DFT results

compound	space group	case	method	remark	result	measured
CdBe3F8	C2/m, #12	-	GLLB-SC	doubtful	hole effective mass mh* harmonically averaged over directions 3.703 m0	-
TiPtS4	P2/m, #10	constrained to the ZrPtS4 lattice	PBE+D3(BJ)	doubtful: the gap is so narrow that the bands may be inverted	hole effective mass mh* harmonically averaged over directions 0.546 m0	-
TaMoC2	P4/mmm	-	DFT (PBEsol)	-	E_form -0.29 eV atom⁻¹	-
MgAl3	Cmmm	+3% biaxial strain in the (001) plane	r2SCAN meta-GGA	-	volume per atom 17.8 Å³/atom	-
Li2ZnOSe	P4/mmm	-	DFT (PBE)	-	volume per atom 12.9 Å³/atom	-
AuPdIn	F-43m, #216	-	DFT (PBEsol)	without LO-TO splitting	maximum zone-center phonon frequency (no LO-TO splitting) 162 cm-1	-
hexagonal-diamond Ge	P63/mmc	+0.8% uniaxial strain along [11-20]	DFT (PBEsol)	-	lattice constant c 6.594 Å; crystal density 5.229 g/cm³; average nearest-neighbor distance 2.458 Å; shortest bond length from Ge to its first coordination sphere 2.458 Å; d_max from Ge to its first coordination shell 2.473 Å; mean transverse normal strain -0.163 %	Ge (P63/mmc): a = 3.986, c = 6.577 Å (nanostructure, synchrotron X-ray diffraction); unstrained Ge (α, Fd-3m): density = 5.32 g/cm³
SrBiO2F	-	2D sheet	DFT (PBEsol)	-	hole effective mass mh* harmonically averaged over directions 0.445 m0	-